First-principles data

Cs₃FrBr₄ (Cmmm), biaxial ε_∥ = -1.5%, (010) plane by r²SCAN => a 10.25 Å, length of lattice vector b 14.77 Å, c 5.124 Å, ρ 4.032 g/cm³, mean distance to the closest neighbouring atom 3.615 Å, minimum distance from Fr to its nearest neighbors 3.655 Å
TiNbNi2Zn2 (P-3m1), at 20 GPa by r²SCAN => a 4.125 Å, c 4.937 Å, ρ 8.878 g/cm³, mean distance to the closest neighbouring atom 2.411 Å, minimum distance from Zn to its nearest neighbors 2.382 Å, d_max from Zn to its first coordination shell 2.703 Å
GeC (germanium carbide) (Iba2) by r²SCAN => a 5.683 Å, length of lattice vector b 5.706 Å, c 5.704 Å, ρ 6.080 g/cm³, mean distance to the closest neighbouring atom 1.760 Å
Al₃CuRu₂ (Cmmm), at 2.5 GPa by r²SCAN => a 4.109 Å, length of lattice vector b 12.44 Å, c 3.039 Å, ρ 7.413 g/cm³, mean distance to the closest neighbouring atom 2.527 Å, minimum distance from Al to its nearest neighbors 2.494 Å
Li₂NaSb (Fm3̄m) by HSE => a 6.798 Å, ρ 3.354 g/cm³, mean distance to the closest neighbouring atom 2.944 Å, average distance between Li and its 8 nearest neighbours 2.944 Å, average distance between Na and its 8 nearest neighbours 2.944 Å
AlGa₄P₃As₂ (R3m) by r²SCAN => a 3.918 Å, c 48.00 Å, ρ 4.283 g/cm³, mean distance to the closest neighbouring atom 2.380 Å, minimum distance from Ga to its nearest neighbors 2.358 Å, d_max from Ga to its first coordination shell 2.450 Å
LaBiO4 (C2/c) by r²SCAN => a 7.430 Å, length of lattice vector b 11.57 Å, c 5.333 Å, ρ 7.670 g/cm³, mean distance to the closest neighbouring atom 2.121 Å, ∠(a, c) of the conventional cell 128.9 degrees
L12 TiPt3 (Pm-3m) by r²SCAN => a 3.921 Å, ρ 17.44 g/cm³, mean distance to the closest neighbouring atom 2.772 Å, average distance between Ti and its 12 nearest neighbours 2.772 Å; vs lab value: a = 3.898 Å (L1_2, 298 K)
CaAt₂ (calcium astatide) (P3̄m1) by HSE06+D3 => a 4.590 Å, c 7.371 Å, ρ 5.679 g/cm³, mean distance to the closest neighbouring atom 3.235 Å, average distance between At and its 3 nearest neighbours 3.235 Å
CGe₂Si₅ (I4̄2m) by HSE => a 5.216 Å, c 10.36 Å, ρ 3.508 g/cm³, mean distance to the closest neighbouring atom 2.107 Å, minimum distance from C to its nearest neighbors 1.948 Å, d_max from C to its first coordination shell 1.948 Å
WAl₂O₆ (P3̄1m), biaxial ε_∥ = -3.6%, (0001) plane by r²SCAN => a 4.584 Å, c 4.394 Å, ρ 6.932 g/cm³, mean distance to the closest neighbouring atom 1.862 Å, minimum distance from Al to its nearest neighbors 1.857 Å, d_max from Al to its first coordination shell 1.857 Å
MoW₂Ta (Imm2) by r²SCAN => a 3.193 Å, length of lattice vector b 4.519 Å, c 9.021 Å, ρ 16.45 g/cm³, mean distance to the closest neighbouring atom 2.745 Å
AgNaF₆ (R3̄) by r²SCAN (remark: doubtful: two programs disagree under PBEsol) => a 5.124 Å
hcp rhodium by r²SCAN => a 2.704 Å, c 4.349 Å, ρ 12.41 g/cm³, mean distance to the closest neighbouring atom 2.677 Å, minimum distance from Rh to its nearest neighbors 2.677 Å, d_max from Rh to its first coordination shell 2.704 Å; vs lab value: Rh (fcc, Fm-3m): density = 12.4 g/cm³ (298 K)
AlSc₃Si₂ (Immm) by r²SCAN => a 3.871 Å, length of lattice vector b 4.072 Å, c 14.29 Å, ρ 3.215 g/cm³, mean distance to the closest neighbouring atom 2.738 Å, minimum distance from Sc to its nearest neighbors 2.759 Å
Ir₃Fe (P4/mmm) by GGA-PBEsol => a 3.769 Å, c 3.763 Å, ρ 19.65 g/cm³, mean distance to the closest neighbouring atom 2.663 Å; vs lab value: Ir3Fe (chengdeite, Pm-3m): density = 19.3 g/cm³ (X-ray density)
KAuO₂ (potassium aurate) (C2/m) by HSE => a 7.675 Å, c 6.842 Å, ρ 6.530 g/cm³, mean distance to the closest neighbouring atom 2.190 Å, ∠(a, c) of the conventional cell 121.7 degrees; vs lab value: KAuO2 (Pmmm): density = 7.06 g/cm³ (X-ray powder diffraction)
MgWS4 (P2/c), -4.5% biaxial strain in the (100) plane by r²SCAN => a 6.006 Å, length of lattice vector b 6.848 Å, c 5.739 Å, ρ 4.734 g/cm³, mean distance to the closest neighbouring atom 2.307 Å, minimum distance from W to its nearest neighbors 2.219 Å
KHS (P21/m), +2.4% biaxial strain in the (001) plane by r²SCAN => a 4.459 Å, length of lattice vector b 5.046 Å, c 6.542 Å, ρ 1.659 g/cm³, mean distance to the closest neighbouring atom 1.879 Å, minimum distance from H to its nearest neighbors 1.345 Å; vs lab value: KHS (P21/m): a = 4.306, b = 4.91, c = 6.538 Å (4 K, neutron powder diffraction, on the paper's own axes); unstrained KHS (B22, R-3m): density = 1.71 g/cm³
Mg₆SeS₅ (P6̄2m) by HSE => a 6.365 Å, c 6.184 Å, ρ 2.947 g/cm³, mean distance to the closest neighbouring atom 2.587 Å
Ni₃Pd₃GeSi₂ (P6̄) by r²SCAN => a 6.159 Å, c 3.493 Å, ρ 9.032 g/cm³, mean distance to the closest neighbouring atom 2.374 Å
gamma-indium monoselenide (R3m), at 3 GPa by r2SCAN+D3(BJ) => a 3.945 Å, c 24.20 Å, ρ 5.919 g/cm³, mean distance to the closest neighbouring atom 2.613 Å, minimum distance from Se to its nearest neighbors 2.613 Å, d_max from Se to its first coordination shell 2.614 Å; vs lab value: InSe (rhombohedral, R3m) at ambient pressure: density = 5.53 g/cm³; InSe (γ, R3m) at ambient pressure: a = 4.001 Å (single crystal)
Al₂ScYN₄ (P2/m), biaxial ε_∥ = +3.6%, (001) plane by r²SCAN => a 5.545 Å, length of lattice vector b 3.235 Å, c 5.357 Å, ρ 4.493 g/cm³, mean distance to the closest neighbouring atom 2.181 Å, minimum distance from N to its nearest neighbors 2.114 Å
In₂ScYN₄ (P4/mmm), biaxial ε_∥ = +3.6%, (001) plane by r²SCAN => a 4.852 Å, c 4.593 Å, ρ 6.442 g/cm³, mean distance to the closest neighbouring atom 2.297 Å, minimum distance from Y to its nearest neighbors 2.297 Å, d_max from Y to its first coordination shell 2.426 Å
Co₂TaMg (P4/mmm) by r²SCAN => a 3.040 Å, c 6.200 Å, ρ 9.366 g/cm³, mean distance to the closest neighbouring atom 2.608 Å, minimum distance from Mg to its nearest neighbors 2.743 Å, d_max from Mg to its first coordination shell 3.100 Å
AlTi₂N (R3m) by r²SCAN => a 2.968 Å, c 20.57 Å, ρ 4.341 g/cm³, mean distance to the closest neighbouring atom 2.260 Å; vs lab value: AlTi2N (H phase, P63/mmc): density = 4.31 g/cm³ (298 K, from X-ray lattice parameters)
BiCuSeO (P4/nmm), +0.75% biaxial strain in the (001) plane by GGA-PBEsol => a 3.925 Å, c 8.801 Å, ρ 9.002 g/cm³, mean distance to the closest neighbouring atom 2.405 Å, minimum distance from O to its nearest neighbors 2.327 Å, d_max from O to its first coordination shell 2.327 Å; vs lab value: unstrained BiCuSeO (P4/nmm): density = 8.9 g/cm³ (298 K, theoretical density from unit cell); unstrained BiCuSeO (ZrCuSiAs type, P4/nmm): a = 3.927, c = 8.929 Å
tetragonal silver gallium sulfide, uniaxial strain ∥ [110]: +1.2% by HSE => a 5.806 Å, c 10.37 Å, ρ 4.593 g/cm³, mean distance to the closest neighbouring atom 2.362 Å, minimum distance from S to its nearest neighbors 2.291 Å, d_max from S to its first coordination shell 2.584 Å; vs lab value: unstrained AgGaS2 (I-42d): a = 5.757 Å; unstrained AgGaS2 (chalcopyrite, I-42d): density = 4.72 g/cm³ (X-ray)
NbTaAsP (Pmm2) by r²SCAN => a 3.385 Å, length of lattice vector b 3.394 Å, c 11.60 Å, ρ 9.467 g/cm³, mean distance to the closest neighbouring atom 2.562 Å, minimum distance from Ta to its nearest neighbors 2.524 Å
CuRh₂Nb (Fm3̄m) by r²SCAN => a 6.102 Å, ρ 10.59 g/cm³, mean distance to the closest neighbouring atom 2.642 Å
Ag₂Ba₂PAs (Amm2) by r²SCAN => a 8.972 Å, length of lattice vector b 4.568 Å, c 7.911 Å, ρ 6.108 g/cm³, mean distance to the closest neighbouring atom 2.905 Å, average distance between Ba and its 12 nearest neighbours 3.462 Å
GeSi4C4Sn (I-4) by r²SCAN => a 7.429 Å, c 4.756 Å, ρ 4.450 g/cm³, mean distance to the closest neighbouring atom 1.982 Å, average distance between Si and its 3 nearest neighbours 1.926 Å